Task: estimate the r2SCAN result for GaAl5N6 (Amm2).
Answer: unit cell dimension a 4.223 Å, unit-cell parameter b 3.297 Å and c lattice constant 17.14 Å

Task: estimate the r2SCAN result for a Ni_Cr center (next to 2 Cr and 6 V) in orthorhombic Cr3Mn2V3 (#47) (1 in 12).
Answer: unit cell dimension a 4.030 Å, unit-cell parameter b 4.049 Å, c lattice constant 5.713 Å, average nearest-neighbor distance at the 8-coordinate dopant site 2.503 Å and relative variation of the volume per atom -0.175 %

Q: What does r2SCAN give for In4GaAs3Sb2 (R3m)?
A: The unit cell dimension a is 4.391 Å and the c lattice constant is 53.95 Å.

Measurements on La2CoPtO6 (P21/c) find a = 5.571, b = 5.672, c = 7.888 Å (monoclinic double perovskite, 12 K, P21/n setting, neutron powder diffraction, on the paper's own axes).
Task: estimate the PBEsol result for La2CoPtO6 (P21/c).
Answer: unit cell dimension a 5.452 Å, unit-cell parameter b 5.785 Å, c lattice constant 9.475 Å, mass per unit volume 8.497 g/cc, average distance from each atom to its closest neighbor 2.096 Å and interaxial angle β in the conventional cell 124.8 deg

Q: What does r2SCAN+D3(BJ) give for a Sb_Sn center (site 4 of 4) in triclinic ordered Sn0.8Ge0.2S0.8Se1.2 (#1) (1 in 8)?
A: The unit cell dimension a is 3.723 Å, the unit-cell parameter b is 8.876 Å, the c lattice constant is 11.58 Å, the average nearest-neighbor distance at the 6-coordinate dopant site is 2.693 Å and the relative variation of the volume per atom is 0.099 %.

Q: What does rVV10 give for Ga8Te4Se3S (P1)?
A: The unit cell dimension a is 3.997 Å, the unit-cell parameter b is 6.889 Å and the c lattice constant is 16.99 Å.

Q: What does r2SCAN give for ZrPd2Ag (P4/mmm)?
A: The unit cell dimension a is 3.446 Å and the c lattice constant is 5.790 Å.

Task: estimate the r2SCAN result for Pd2Ag5 (C2/m).
Answer: unit cell dimension a 9.018 Å, unit-cell parameter b 4.041 Å and c lattice constant 6.404 Å